{"compound": "AlSb", "system": "aluminum-site lithium (Li_Al), 1 in 27", "method": "HLE16", "calculated largest gap near EF [eV]": 1.135, "calculated highest occupied to lowest unoccupied eigenvalue gap [eV]": 0.000, "experimental value": "undoped AlSb (F-43m): band gap = 1.58 eV (indirect)"}
{"compound": "FeAlF₆", "space_group": "R3̄", "system": "neutral aluminum vacancy defect (Vac_Al), 32-atom cell", "method": "mBEEF", "calculated largest gap near EF [eV]": 1.926, "calculated highest occupied to lowest unoccupied eigenvalue gap [eV]": 1.926}
{"compound": "Cd₆ZnSe₃Te₄", "space_group": "Cm", "system": "tellurium-site antimony (Sb_Te) (site 3 of 4), 12.5% Sb", "method": "HSE06", "calculated largest gap near EF [eV]": 0.876, "calculated highest occupied to lowest unoccupied eigenvalue gap [eV]": 0.000}
{"compound": "Ba₂AuP", "space_group": "R3m", "system": "phosphorus-site sulfur (S_P), 1 in 7", "method": "PBEsol", "calculated largest gap near EF [eV]": 0.770, "calculated highest occupied to lowest unoccupied eigenvalue gap [eV]": 0.000}
{"compound": "Li2BrI", "space_group": "Cm", "method": "HSE06", "calculated largest gap near EF [eV]": 5.271, "calculated highest occupied to lowest unoccupied eigenvalue gap [eV]": 5.271}
{"compound": "VSe₂H", "system": "2D sheet", "method": "HISS", "calculated largest gap near EF [eV]": 2.608, "calculated highest occupied to lowest unoccupied eigenvalue gap [eV]": 2.608}
{"compound": "B-V₂O₅", "space_group": "C2/c", "system": "vanadium-site platinum (Pt_V), 8.33% Pt", "method": "r2SCAN+D3(BJ)-ATM", "calculated largest gap near EF [eV]": 1.024, "calculated highest occupied to lowest unoccupied eigenvalue gap [eV]": 0.352, "experimental value": "undoped V2O5 (Pmmn): optical gap = 2.31 eV (powder, diffuse reflectance)"}
{"compound": "ordered In₀.₁₂₅Ga₀.₃₇₅Al₀.₅As", "space_group": "Pm", "system": "neutral arsenic-on-gallium antisite (As_Ga) (site 2 of 3), 32-atom cell", "method": "MN12-SX", "calculated largest gap near EF [eV]": 0.219, "calculated highest occupied to lowest unoccupied eigenvalue gap [eV]": 0.219}